Task: estimate the r²SCAN result for Cd2P2O7 (#162).
Answer: ΔHf -2.0 eV per atom

Task: estimate the r²SCAN result for Cr2MnN (chromium manganese nitride) (#20).
Answer: ΔHf -0.3 eV per atom

Task: estimate the r²SCAN result for Be2ZnP2 (beryllium zinc phosphide) (#164).
Answer: ΔHf -0.2 eV per atom

Task: estimate the r²SCAN result for PtRh2O4 (Pmn21).
Answer: ΔHf -0.6 eV per atom

Task: estimate the r2SCAN+U result for CrTi(BO3)2 (#148).
Answer: ΔHf -2.8 eV per atom

Q: What does optB86b-vdW give for LiHS·H2O (#31)?
A: The ΔHf is -0.9 eV per atom.

Q: What does r²SCAN give for TlSe-type KInS2 (#140)?
A: The ΔHf is -1.1 eV per atom.

Q: What does r²SCAN give for Li2PbMnS4 (lithium lead manganese sulfide) (#121)?
A: The ΔHf is -0.9 eV per atom.

Q: What does HSE06+D3 give for ZnSbO2F (P21)?
A: The ΔHf is -1.6 eV per atom.

Q: What does GGA-PBE give for orthorhombic BaCeO3 (#62)?
A: The ΔHf is -3.2 eV per atom.
As measured, it has a formation enthalpy of -1686.5 kJ/mol, or -3.4959 eV/atom (298.15 K, calorimetry).

Task: estimate the r²SCAN result for NiVS2 (nickel vanadium sulfide) (#13).
Answer: ΔHf -0.9 eV per atom

Task: estimate the GGA-PBE result for LiBaAlF6 (F-43m).
Answer: ΔHf -3.5 eV per atom

Task: estimate the r²SCAN result for ZrTiO4 (Pnc2).
Answer: ΔHf -3.5 eV per atom
In the lab, ZrTiO4 (alloy, Pbcn) shows a formation enthalpy of -2024 kJ/mol (298 K, oxide-melt solution calorimetry).

Q: What does r²SCAN give for Co2NbSn intermetallic (#139)?
A: The ΔHf is -0.1 eV per atom.

Task: estimate the r2SCAN+rVV10 result for WOF3 (P42/mnm).
Answer: ΔHf -2.6 eV per atom

Q: What does r²SCAN give for WPdP8 (tungsten palladium phosphide) (#163)?
A: The ΔHf is -0.3 eV per atom.

Q: What does r2SCAN+U give for LaAc3Fe4O12 (lanthanum actinium iron oxide) (#155)?
A: The ΔHf is -2.8 eV per atom.

Task: estimate the r²SCAN result for Na2LiIrH6 (Fm-3m).
Answer: ΔHf -0.5 eV per atom

Q: What does r²SCAN give for SrBi2O6 (strontium bismuth oxide) (#193)?
A: The ΔHf is -1.5 eV per atom.

Task: estimate the r2SCAN+rVV10 result for BiCrCl6 (bismuth chromium chloride) (#163).
Answer: ΔHf -1.4 eV per atom

Task: estimate the r2SCANh result for Be7B26 (beryllium boride) (#1).
Answer: ΔHf 0.0 eV per atom

Task: estimate the r²SCAN result for LaAu2ZnGe (I4mm).
Answer: ΔHf -0.6 eV per atom

Task: estimate the r²SCAN result for TiFeCo4Ge2 (P4/mmm).
Answer: ΔHf -0.3 eV per atom

Task: estimate the r2SCAN+U result for Zr8Mo4O15(O2)(PO4)8 (#1).
Answer: ΔHf -2.8 eV per atom

Task: estimate the r²SCAN result for CdZnTe2 (I-42d).
Answer: ΔHf -0.6 eV per atom

Q: What does GGA-PBE give for CrTiN2 (R-3m)?
A: The ΔHf is -1.1 eV per atom.

Q: What does r2SCAN+rVV10 give for Rb3AuO2 (rubidium gold oxide) (#136)?
A: The ΔHf is -1.1 eV per atom.

Q: What does r2SCAN+rVV10 give for Li2TaNbSe4 (P-6m2)?
A: The ΔHf is -1.2 eV per atom.

Q: What does r²SCAN give for Li2CrVO4 (lithium chromium vanadium oxide) (#91)?
A: The ΔHf is -2.5 eV per atom.

Q: What does GGA-PBEsol give for Zr2TcH6 (I4/mmm)?
A: The ΔHf is -0.5 eV per atom.

Task: estimate the r2SCAN+rVV10 result for Be3GaAsTe3 (R3m).
Answer: ΔHf -0.4 eV per atom

Task: estimate the r²SCAN result for Sr3MnN3H (#176).
Answer: ΔHf -0.9 eV per atom